## InAlPSb [P3m1, #156]
PBE+D3(BJ) results
Hill-averaged shear modulus G_H: 28.80 GPa
isotropic Young's modulus in the Voigt–Reuss–Hill (VRH) scheme: 74.17 GPa
second-order elastic constant C11: 100.6 GPa
second-order elastic constant C12: 41.46 GPa
second-order elastic constant C13: 29.19 GPa
second-order elastic constant C33: 123.2 GPa

## Zn3SeTe2 [P3m1]
DFT (PBE) results
Hill-averaged shear modulus G_H: 23.63 GPa
isotropic Young's modulus in the Voigt–Reuss–Hill (VRH) scheme: 60.75 GPa
second-order elastic constant C11: 83.28 GPa
second-order elastic constant C12: 30.88 GPa
second-order elastic constant C13: 26.50 GPa

## CuPt-ordered In0.5Ga0.5Sb
PET-OMat-S (machine-learned potential) results
Hill-averaged shear modulus G_H: 20.49 GPa
isotropic Young's modulus in the Voigt–Reuss–Hill (VRH) scheme: 52.39 GPa
second-order elastic constant C11: 70.99 GPa
second-order elastic constant C12: 26.80 GPa
second-order elastic constant C13: 20.80 GPa
second-order elastic constant C33: 75.75 GPa

## YSc2AlN4 [P2/m, #10]
DFT (PBE) results
Hill-averaged shear modulus G_H: 125.8 GPa
isotropic Young's modulus in the Voigt–Reuss–Hill (VRH) scheme: 308.1 GPa
Poisson's ratio ν_H in the Hill approximation: 0.225
speed of sound (longitudinal, polycrystalline): 8.746 km/s
polycrystalline transverse sound velocity: 5.211 km/s

## CoTiCu2 [Pmmm]
MACE-MPA-0 (machine-learned potential) results
Hill-averaged shear modulus G_H: 35.28 GPa
isotropic Young's modulus in the Voigt–Reuss–Hill (VRH) scheme: 97.23 GPa
Poisson's ratio ν_H in the Hill approximation: 0.378
speed of sound (longitudinal, polycrystalline): 4.862 km/s
polycrystalline transverse sound velocity: 2.153 km/s
Debye temperature Θ_D from the average sound velocity: 309.6 K

## WTa5N6 [C2/m]
MACE-MPA-0 (machine-learned potential) results
Hill-averaged shear modulus G_H: 158.0 GPa
isotropic Young's modulus in the Voigt–Reuss–Hill (VRH) scheme: 418.9 GPa
Poisson's ratio ν_H in the Hill approximation: 0.326
speed of sound (longitudinal, polycrystalline): 6.353 km/s
polycrystalline transverse sound velocity: 3.232 km/s
Debye temperature Θ_D from the average sound velocity: 488.9 K

## RbMg4LaAs4 [P2/m, #10]
MACE-MPA-0 (machine-learned potential) results
Hill-averaged shear modulus G_H: 29.12 GPa
isotropic Young's modulus in the Voigt–Reuss–Hill (VRH) scheme: 72.76 GPa

## Li3In2CoO6 [C2/m, #12]
PET-OMAD-S (machine-learned potential) results
Hill-averaged shear modulus G_H: 51.30 GPa
isotropic Young's modulus in the Voigt–Reuss–Hill (VRH) scheme: 132.8 GPa
Poisson's ratio ν_H in the Hill approximation: 0.294
speed of sound (longitudinal, polycrystalline): 5.588 km/s
polycrystalline transverse sound velocity: 3.019 km/s
Debye temperature Θ_D from the average sound velocity: 466.2 K

## BaPbSn2O6 [P4/mmm, #123]
DFT (PBEsol) results
Hill-averaged shear modulus G_H: 89.89 GPa
isotropic Young's modulus in the Voigt–Reuss–Hill (VRH) scheme: 226.4 GPa
Poisson's ratio ν_H in the Hill approximation: 0.259
speed of sound (longitudinal, polycrystalline): 5.820 km/s
polycrystalline transverse sound velocity: 3.318 km/s

## NbTi2C2Si [P-6m2, #187]
PET-OMat-S (machine-learned potential) results
Hill-averaged shear modulus G_H: 127.2 GPa
isotropic Young's modulus in the Voigt–Reuss–Hill (VRH) scheme: 313.7 GPa
second-order elastic constant C11: 339.4 GPa
second-order elastic constant C12: 102.8 GPa
second-order elastic constant C13: 130.1 GPa
second-order elastic constant C33: 364.1 GPa

## ordered HgSe0.5Te0.5 [P3m1, #156]
Stillinger-Weber (force field) results
Hill-averaged shear modulus G_H: 16.06 GPa
isotropic Young's modulus in the Voigt–Reuss–Hill (VRH) scheme: 43.20 GPa
second-order elastic constant C11: 68.81 GPa
second-order elastic constant C12: 36.85 GPa
second-order elastic constant C13: 33.37 GPa
second-order elastic constant C33: 72.77 GPa

## rutile (TiO2)
GFN1-xTB (tight binding) results
Hill-averaged shear modulus G_H: 87.76 GPa
isotropic Young's modulus in the Voigt–Reuss–Hill (VRH) scheme: 219.2 GPa
second-order elastic constant C11: 199.6 GPa
second-order elastic constant C12: 104.0 GPa
second-order elastic constant C13: 102.2 GPa
second-order elastic constant C33: 320.7 GPa
observed: shear modulus = 108.1 GPa (rutile, isotropic polycrystalline average), Young's modulus = 282 GPa (rutile, polycrystal, 298 K), C11 = 268 GPa (single crystal, 300 K), C12 = 176 GPa (rutile, single crystal, 293 K), C13 = 147 GPa (rutile, single crystal), C33 = 484 GPa (rutile, single crystal, 293 K)